Computed values

Be₃BaO₄ (P-62c)
functional: DFT-r2SCAN
modulus of elasticity in shear: 82 GPa
modulus of elasticity in tension: 207 GPa

MnSe (P63mc)
functional: Boltzmann equation in r2SCAN
off-diagonal share of the lattice thermal conductivity at 300 K from r2SCAN Boltzmann transport: 0.67 %
mean ratio of phonon line width to phonon frequency at 300 K (DFT-BTE, r2SCAN): 1.62 %

In₄CdAs₄Se (R3m)
functional: HSE06 with spin-orbit coupling where it matters, averaged at 300 K, over all directions
average hole effective mass (HSE06): 0.30 m_e

Mg2Zn3SeS4 (Cm)
functional: DFT-r2SCAN
formation energy: -1.21 eV/atom

In₂Zn₃Te₆ (C2)
functional: r2SCAN+rVV10
modulus of elasticity in shear: 20 GPa
modulus of elasticity in tension: 50 GPa

Zr₂Cd₃O₇ (Cmc2₁)
functional: DFT-r2SCAN
average volume per atom: 13.1 Å3/atom

ScHfSn (P4/nmm)
functional: DFT-r2SCAN
D_calc: 8.13 g/cm3
energy relative to competing phases: 6 meV atom⁻¹
cohesion energy: 5.11 eV/atom
electronic density of states at the Fermi level N(E_F): 0.52 per eV per atom

CaZnO2 (Pmc21)
functional: HSE06, of the electrons alone, at long wavelengths
optical anisotropy Δn: 0.068
refr. index: 1.817

Ga₄ZnAs₄S (R3m)
functional: DFT-r2SCAN
lattice thermal conductivity along the most conductive direction at 300 K (BTE, r2SCAN): 22.22 W m-1 K-1

Nb3Pd (Cmmm)
functional: DFT-PBEsol
modulus of elasticity in shear: 64 GPa
modulus of elasticity in tension: 173 GPa

Sc5AsTe5 (C2/m), (101) surface
functional: DFT-r2SCAN
surface energy σ: 0.45 J m-2

InY₄Te₃ (Cmmm)
functional: r2SCAN+rVV10, from the optical spectrum
plasma frequency of the Drude term: 3.41 eV

GaTb₃O₆ (Cmc2₁)
functional: Boltzmann equation in r2SCAN
off-diagonal share of the lattice thermal conductivity at 300 K from r2SCAN Boltzmann transport: 6.00 %
max-to-min anisotropy ratio of the phonon thermal conductivity at 300 K from r²SCAN BTE calculations: 1.54
300 K lattice thermal conductivity (LTC) in the lowest-κ direction from r2SCAN Boltzmann transport calculations: 4.67 W m-1 K-1
mean ratio of phonon line width to phonon frequency at 300 K (DFT-BTE, r2SCAN): 1.86 %
isotropic average of the lattice thermal conductivity at 300 K at the r2SCAN level: 5.77 W m-1 K-1

GeS₂O₈ (C2/c)
functional: a fit to the RPA's screening (on r2SCAN's bands)
reciprocal screening length: 1.41 Å⁻¹

Sn₃Ca₅H (I4/mcm)
functional: DFT-r2SCAN
remark: the magnetic order is undecided
net magnetization: 0.07 μ_B/atom

α-NbO₅P
functional: DFT-r2SCAN
average volume per atom: 12.1 Å3/atom
experiment: volume 11.97 Å³/atom (298 K, diffraction)

Zr₃HfN₄ (R-3m)
functional: r2SCAN with the coupling to phonons
linear specific heat coefficient at the r2SCAN level: 10.86 mJ/(mol K²)

Au₂TbSi₂ (I4/mmm)
functional: r2SCAN, from the optical spectrum
plasma frequency of the Drude term: 5.08 eV

CaGeO₃ (R-3)
functional: DFT-HSE06
theoretical min. direct gap: 6.15 eV

MgLa₂Sb₄ (P-4m2), (113) surface plane
functional: r2SCAN+rVV10
surface energy σ: 0.84 J m-2

Zr₄SiC₂ (P6₃/mmc), (10-11) surface plane
functional: DFT-r2SCAN
surface energy σ: 1.90 J m-2

AlY₃O₆ (Cmc2₁)
functional: a photodiode's simulation (drift-diffusion, with HSE06's gap and AMSET on r2SCAN's bands)
remark: for evenly absorbed light, since the calculation absorbs none
photodiode 3 dB bandwidth: 3.49 GHz
photodiode saturation current density: 1869.8 A/cm²

Ta₄Ba₃O₁₂ (Im-3m), temperature: 300, mass of: Ta, mass: 92.9
functional: Boltzmann equation in the hybrid HSE06, with Ta's mass set to 92.9
HSE06-BTE average phonon linewidth normalized by frequency at 300 K with mass substitution on one element: 1.39 %
wave-like tunneling fraction of κ_L at 300 K from the HSE06 Boltzmann transport equation with one element's atomic mass altered: 5.39 %
HSE06-BTE ratio of four-phonon to total scattering for heat-conducting modes at T = 300 K, with the mass of one atomic species altered: 3.1 %
Λ_50% of κ_L accumulation (300 K, BTE, HSE06, one element's mass changed): 59.1 nm

NaYSiO4 (Pnma)
functional: DFT-r2SCAN
average volume per atom: 13.1 Å3/atom
experiment: NaYSiO4 (Pna21): volume 13.04 Å³/atom (diffraction)